Crystal	Space group	System	Method	Remark	Result	experiment
ordered Hf₀.₅Ti₀.₅C	P4/mmm	-	PBE	-	E_f -0.87 eV per atom	-
cubic GaSb	-	-	revTPSS	-	average volume per atom 28.6 Å3/atom	-
Li₄NbO₄	I4/m	-	PET-OMAD-S (machine-learned potential)	-	average volume per atom 10.6 Å3/atom	-
cubic BaMoO₃	-	-	r2SCAN	doubtful: it includes the strain energy of another functional's geometry	E_f -2.66 eV per atom	formation enthalpy = -1228 kJ/mol (cubic perovskite, powder, 298.15 K, oxygen bomb calorimetry)
NbO₈Ti₃	Immm	-1.5% (001) biaxial strain, out-of-plane dimension fixed	PBEsol	-	⟨dNN⟩ 1.945 Å; shortest Ti–X distance (X in the first shell) 1.922 Å; longest Ti bond length in the first coordination shell 1.980 Å	-
Fe₂Mo	P6₃/mmc	-	r²SCAN+rVV10	-	electronic DOS in a window of about ±0.4 eV centered on the Fermi energy 1.031 states/eV per atom; largest atomic spin magnetic moment 2.422 Bohr magnetons	-
As₆Ga₇Sb	R3m	-	r2SCAN	doubtful: the gap is so narrow that the bands may be crossed or inverted	computed minimum direct band gap 0.059 eV	-
CoNiCu2	Pmm2	-	r2SCAN	-	magnetization M 0.59 μB per atom	-
As₄BSc₂Y	Pmmm	at 5 GPa	PBEsol	-	computed E_gap 0.00 eV	-
ordered CdS₀.₈₇₅Se₀.₁₂₅	P2/m	-	CHGNet 0.3.0 (machine-learned potential)	-	average volume per atom 21.5 Å3/atom	-
B₃N₈Ta₃	P6̄	-	r2SCAN	-	electron effective mass 1.04 m0	-
Ga₄O₄SeTe	Cmmm	-	PBEsol	-	E_f -0.97 eV per atom	-
SSeSn	-	atomically thin sheet	HSE06@PBE	-	computed E_gap 1.65 eV	-
BaIn₂P₂	P6₃/mmc	-	RPBE	-	frequency of the lowest Γ-point optical mode (negative values denote imaginary frequencies) 29.54 1/cm	-
Li₂MnS₄Sn	I4̄2m	-	LDA	-	magnetization M 0.62 μB per atom	-
CoIr₂Rh	C2/m	-	PBEsol	not the ground state	average volume per atom 13.1 Å3/atom	-
CNNb₂	Imma	-	PBEsol	-	average volume per atom 10.8 Å3/atom	-
Ga6P5As	P3m1	+4.5% shear strain between [0001] and [1-100]	r2SCAN	-	⟨dNN⟩ 2.362 Å; shortest Ga–X distance (X in the first shell) 2.355 Å; longest Ga bond length in the first coordination shell 2.454 Å	-
GaInO₃	Cm	uniaxial [010] strain of -1.5%	PBEsol	-	average volume per atom 11.9 Å3/atom	unstrained GaInO3 (P63/mmc): volume = 11.42 Å³/atom (diffraction)
CdSnSeTe	P3m1	-	PET-OMat-S (machine-learned potential)	-	average volume per atom 35.5 Å3/atom	-
ordered Ge₀.₂₅Si₀.₇₅O₂	Pmmm	-	MACE-MPA-0 (machine-learned potential)	-	average volume per atom 8.5 Å3/atom	-
WPF	P-6m2	at 2 GPa	LDA	-	average volume per atom 13.7 Å3/atom	-
In2SeS	P3m1	-	HSE06@PBE	-	computed E_gap 1.16 eV	-
La₂NiO₄	I4/mmm	-	SCAN	-	electronic DOS in a window of about ±0.2 eV centered on the Fermi energy 0.267 states/eV per atom; DOS spin polarization near EF -67.09 %; largest atomic spin magnetic moment 1.031 Bohr magnetons	La2NiO4 (P42/ncm): ordered moment = 1.7 μB (for Ni, roughly)
IK	Fm3̄m	-	SevenNet-0+D3(BJ) (machine-learned potential)	-	single-crystal elastic constant C11 28.05 GPa; single-crystal elastic constant C12 -0.02 GPa; single-crystal elastic constant C44 -2.89 GPa	C11 = 27 GPa (NaCl type, single crystal), C12 = 4.5 GPa (cubic, single crystal, 300 K), C44 = 3.7 GPa (295 K)
Nb4Ge3C	P-43m	-	PET-MAD-S 1.6 (machine-learned potential)	-	E_f 0.49 eV per atom	-
ordered GaP₀.₄As₀.₂Sb₀.₄	Cm	uniaxial strain ∥ [001]: -4.5%, transverse dimensions constant	PBEsol	-	⟨dNN⟩ 2.390 Å; shortest Ga–X distance (X in the first shell) 2.311 Å; longest Ga bond length in the first coordination shell 2.609 Å	-
ordered Ge₀.₅Si₀.₅O₂	P4̄2₁m	biaxial ε∥ = -2.4%, (100) plane	rigid-ion Morse (force field)	-	total energy per atom referenced to zero strain 19.33 meV/atom; average in-plane stress (tensile positive) -14.88 GPa	-
BiSb₃Se₂Te₄	Cm	uniaxial [010] strain of +0.75%	PET-MAD-S 1.6+D3(BJ) (machine-learned potential)	-	average volume per atom 31.5 Å3/atom	-
cubic AlF₃	-	biaxial ε∥ = +0.75%, (111) plane	HSE06@PBE	-	computed E_gap 9.92 eV	unstrained AlF3 (R-3c): band gap = 11.0 eV (approximate value)
Co	Im3̄m	-	MACE-MPA-0 (machine-learned potential)	-	average volume per atom 11.1 Å3/atom	Co (Fm-3m): volume = 11.13 Å³/atom (291 K, diffraction)
BaCaZr2O6	Cmcm	-	MACE-MPA-0 (machine-learned potential)	-	E_f -3.35 eV per atom	-